[DFT (LDA)] monoclinic Al3InAsSb3 (space group Pm), neutral indium-site vacancy (V_In), 32-atom supercell, referenced to the pure elements (remark: doubtful: it includes the strain energy of another functional's geometry): E_f = 2.49 eV
[hybrid DFT (HSE06)] (010)-oriented monoclinic In5AsSb4 surface (space group Cm), 4.6 Å thin film: ionisation energy = 5.22 eV
[optB88-vdW] (110)-oriented tetragonal Ga2RhSc3 surface (space group P4/mmm), 7.0 Å thin film: density of states within about 0.2 eV of the Fermi energy = 1.008 states/eV per atom
[MS0] LiCaAs (space group Pnma), (001) surface, 15.7 Å film (remark: doubtful: it includes the strain energy of another functional's geometry): E_surf = 0.86 J/m^2
[r²SCAN+D3(BJ)-ATM] tetragonal Al6GaYN8 (space group P-42m), neutral gallium antisite on the aluminum site (Ga_Al) (site 1 of 3), 32-atom supercell, referenced to the pure elements (remark: doubtful: it includes the strain energy of another functional's geometry): E_f = 1.84 eV
[hybrid DFT (HSE06)] stannite-type SnHgCu2S4, silver atom occupying a tin lattice site (Ag_Sn), 1 out of 5: theoretical widest DOS gap near the Fermi level E_F = 0.624 eV, theoretical HOMO-LUMO gap = 0.000 eV; vs measured: undoped SnHgCu2S4 (I-42m): band gap = 0.83 eV (powder, UV/Vis/NIR diffuse reflectance)
[DFT (r2SCAN)] orthorhombic Al2BaSe2Te2 (space group Cccm), neutral aluminum-site vacancy (V_Al), 28-atom host supercell: net spin magnetization integrated over the cell = 1 μB, highest spin magnetic moment among all atomic sites = 0.284 μB
[hybrid DFT (HSE06)] orthorhombic AlGa4Au3Ca2 (space group C222), indium atom occupying a gallium lattice site (In_Ga) (site 2 of 3), 1 out of 12: substitutional energy = 0.16 eV
[r²SCAN+rVV10] tetragonal ZnIr4La2Ge3 (space group P-4m2), neutral nitrogen interstitial defect (N_i), 30-atom supercell, referenced to the pure elements: E_f = 0.76 eV
[DFT (r2SCAN)] Cs2ZrCl4Br2 (space group C2/m), neutral Br vacancy, 36-atom cell: mean radial displacement of the defect's first coordination shell (positive outward) = 0.231 Å, maximum host-atom displacement = 0.414 Å
[DFT-PBEsol] Cd2HgTe3 (space group Cmc21): θ_D from the mean sound velocity = 149.6 K
[DFT-PBEsol] V3WSe8, neutral selenium-site vacancy (v_Se) (site 3 of 4) in a sheet, 36-atom host supercell: distance between the outermost atomic planes = 3.310 Å, mean radial displacement of the defect's first coordination shell (positive outward) = 0.084 Å, maximum host-atom displacement = 0.103 Å
[hybrid DFT (HSE06)] Ir3B2 (space group Fdd2), neutral Ir vacancy (site 1 of 2), 30-atom cell, B-rich (remark: doubtful: it includes the strain energy of another functional's geometry): E_f = 1.72 eV
[MACE-MPA-0 (machine-learned potential)] Sn5Ge7 (space group P3m1), neutral Cu interstitial, 36-atom cell, Sn-rich: E_f = 0.88 eV
[HISS] InNiO3 (space group R3c), Cd substituting for Ni, 1 in 8 (remark: doubtful): net spin magnetization integrated over the cell = 6 μB
[hybrid DFT (HSE06)] orthorhombic cesium calcium iodide (space group Cmcm), tellurium atom occupying an iodine lattice site (Te_I) (5-fold site), 1 out of 18: theoretical widest DOS gap near the Fermi level E_F = 2.548 eV, theoretical HOMO-LUMO gap = 1.654 eV, net spin magnetization integrated over the cell = 1 μB, highest spin magnetic moment among all atomic sites = 0.660 μB